Q: What does r2SCAN+U give for LiWF6 (P-1)?
A: The ⟨q_Bader⟩(Li) is 0.93 e, the ⟨q_Bader⟩(W) is 3.22 e and the ⟨q_Bader⟩(F) is -0.69 e.

Q: What does r2SCAN+U give for CoPtF6 (P-31c)?
A: The atomic volume is 12 Å^3/atom.
Experiment gives CoPtF6 (R-3) a volume of 12.46 Å³/atom (diffraction).

Task: estimate the r2SCAN+U result for LiMnCl3 (R-3).
Answer: separation of the two highest valence bands in the VBM spin channel 0.00 eV

Task: estimate the r2SCAN+U result for In3UI2Cl6 (C2/m).
Answer: electron DOS mass m_de 1.9 m_e, effective density of states in the conduction band at 300 K 6.6e+19 cm⁻³, energy of the next same-spin conduction band above the lowest conduction band 0.26 eV, effective hole mass for density of states calculations 17 m_e, 300 K effective density of valence-band states N_V 1.8e+21 cm⁻³ and separation of the two highest valence bands in the VBM spin channel 0.00 eV

Task: estimate the r2SCAN result for Ra2SrRuO6 (Fm-3m).
Answer: interband part of Im ε(ω) at a photon energy of 3 eV 6.0 and interband part of Im ε(ω) at a photon energy of 5 eV 0.04

Q: What does r2SCAN give for RuPS (P21)?
A: The effective mass of electrons is 1.80 m_e.

Task: estimate the r2SCAN result for Pt2GaSn (P21/m).
Answer: average atomic basin volume of platinum from Bader analysis 21.2 Å³, average atomic basin volume of gallium from Bader analysis 12.5 Å³ and average atomic basin volume of tin from Bader analysis 17.9 Å³

Task: estimate the r2SCAN result for MgHfIn (P63/mmc).
Answer: ratio of absorption cross-section to particle volume for a small sphere suspended in water at wavelengths of 400 to 700 nm 14 μm²/μm³ and ratio of absorption cross-section to particle volume for a small sphere suspended in water at wavelengths of 700 to 1350 nm 5.3 μm²/μm³

Task: estimate the r2SCAN result for BaFeZnGa2 (P4/mmm).
Answer: magnitude of the Ga quadrupole coupling constant 64.0 MHz and frequency of the uppermost Ga NQR line 32.4 MHz

Task: estimate the r2SCAN result for C15 Laves phase BaPd2 (Fd-3m).
Answer: Ba 5d partial density of states at the Fermi level per eV per Ba atom 0.23 and Pd 4d partial density of states at the Fermi level per eV per Pd atom 0.063

Q: What does r2SCAN give for SrFe2In9 (P6/mmm)?
A: The highest spin moment in any atom-centred sphere is 2.31 μ_B.

Task: estimate the r2SCAN+rVV10 result for Nd3MnBi5 (P63/mcm).
Answer: 450 nm reflectance 51 %, 550 nm reflectance 54 %, 633 nm reflectance 53 % and 650 nm reflectance 53 %

Q: What does r2SCAN+rVV10 give for Cs3CaPb2Cl9 (P-3m1)?
A: The ΔE(VB1–VB2) is 1.30 eV.

Q: What does r2SCAN+rVV10 shifted to the HSE06 gap give for 1T-Gd2CBr2?
A: The real part of the refractive index at 589 nm with the electric field perpendicular to c is 2.51 and the refractive index for 589 nm light polarised parallel to the c-axis is 2.73.

Q: What does r2SCAN+rVV10 give for Sr3InP3 (Cmce)?
A: The theoretical E_g^dir is 1.03 eV.

Q: What does r2SCAN give for TlHIF7 (P-1)?
A: The effective hole mass for density of states calculations is 5.6 m_e, the 300 K effective density of valence-band states N_V is 3.3e+20 cm⁻³ and the ΔE(VB1–VB2) is 0.08 eV.